Calculated properties

## Al₃Cu₂ in P-3m1
r²SCAN results
lattice parameter along the a axis: 4.095 Å
lattice constant c: 5.008 Å
measured: a = 4.106, c = 5.094 Å (τ3)

## W₂SrO₆ in C2/m
HSE results
lattice parameter along the a axis: 5.075 Å
b: 8.804 Å
lattice constant c: 5.649 Å

## AlMnTlF₆ in P312, neutral O in an interstitial position, cell size N_atoms = 27
r²SCAN results
maximum displacement of a host atom from its unrelaxed position: 1.230 Å

## BaKSb in P31m, neutral Ba self-interstitial, cell size N_atoms = 27
r²SCAN results
maximum displacement of a host atom from its unrelaxed position: 1.969 Å

## Ag₂Zn₁₀Cu₁₂Au₃ in Fmm2, mid pair
GGA-PBEsol results
remark: doubtful
pair binding energy (negative = bound): -0.100 eV

## Bi₂CdCa₂(100) surface in Cmc2₁, 9.5 Å thick film
LDA results
remark: doubtful: it includes the strain energy of another functional's geometry
specific surface energy: 0.83 J/m2

## Sn₃Si₄C₃ in P1
r²SCAN results
lattice parameter along the a axis: 3.291 Å
b: 5.076 Å
lattice constant c: 10.27 Å

## CaSrGe₄O₁₀ in P1
r²SCAN results
remark: doubtful
theoretical band gap: 3.21 eV

## β-Ge₃N₄
HSE results
atomic volume: 12.2 Å^3/atom

## Sc2Mn3Al in R-3m, Lu substituting for Sc, 1 in 8
HSE results
electronic density of states near the Fermi level (within about 0.4 eV): 0.535 states/eV per atom

## BiSrO₃ in R-3
GGA-PBEsol results
formation energy from the elements: -1.88 eV/atom

## Co2B in I4/mcm
HSE results
electronic density of states near the Fermi level (within about 0.4 eV): 0.233 states/eV per atom
spin polarization near the Fermi level: -25.90 %
maximum spin magnetic moment on a single atom: 1.669 Bohr magnetons
measured: ordered moment 0.81 μB (single crystal, for Co, magnetometry)